First-principles data

At the r2SCAN level, TaHfMoC₃ (P3m1) shows a volume of 11.3 Å³ per atom.
At the PET-OMat-S (machine-learned potential) level, kesterite-type CZTS (uniaxially strained by -2% along [001]) shows an E_strain of 1.132 meV per atom and a uniaxial tensile stress (negative in compression) of -0.875 GPa.
According to PBE+D3, Al (Fm-3m) has a volume of 16.1 Å³ per atom. Experimentally, it has a volume of 16.41 Å³/atom (diffraction).
At the PBEsol level, a sheet of HfSSe (+0.8% biaxial strain in its plane) shows an E_strain of 1.303 meV per atom and an avg. in-plane σ_2D (tension > 0) of 0.729 N/m.
At the PET-OMAD-S (machine-learned potential) level, GeSn₂N₄ (Pm) shows a volume of 14.7 Å³ per atom.
At the PBE level, Y6ScInN8 (C2/m) shows a shortest N nearest-neighbour distance of 2.341 Å and a maximum first-shell bond length around nitrogen of 2.454 Å.
According to r2SCAN, Si₃GeC₂ (Cc) has a shortest Si nearest-neighbour distance of 1.909 Å and a maximum first-shell bond length around silicon of 2.022 Å.
At the rSCAN level, AlGa₄PAs₄ (Cm) (remark: doubtful: it includes the strain energy of another functional's geometry) shows an enthalpy of formation of -0.50 eV/atom.
According to SevenNet-0 (machine-learned potential), CuCoAl₂ (Fm-3m) (remark: without LO-TO splitting) has a highest optical phonon frequency at Γ of 257 1/cm.
According to PBE, InScN₂ (P3m1) (at the lattice parameters of InAlN₂) (remark: doubtful) has a harmonic mean of the directional hole effective masses of 0.931 m₀.
According to GFN1-xTB (tight binding), WMo₃Se₈ (Pmm2) (under biaxial strain of +1.5% in the (010) plane) (remark: doubtful: it relaxed to a cell whose proportions differ from the given one's by over 8%) has an electron band mass of 0.99 m₀.
According to r2SCAN, SrCoGeO₄ (Pnma) has a largest local spin magnetic moment μ_spin of 2.690 μB.
At the rev-vdW-DF2 level, CSi₃ (Pm) shows a density of states within about 0.4 eV of the Fermi energy of 0.139 states/eV per atom.
According to PBEsol, Ga₃N₂P (P3m1) has a lattice parameter a of 3.383 Å, a lattice constant c of 16.93 Å, a calculated density of 5.308 g/cm3 and a mean distance to the closest neighbouring atom of 2.013 Å.
At the PBE level, HZO (HfZrO₄) (I4₁/a) (remark: doubtful: it includes the strain energy of another functional's geometry) shows an enthalpy of formation of -3.48 eV/atom.
At the PBEsol level, BaCaTi2O6 (P4/mmm) (+2.25% shear strain between [110] and [001]) shows a computed minimum direct band gap of 2.025 eV.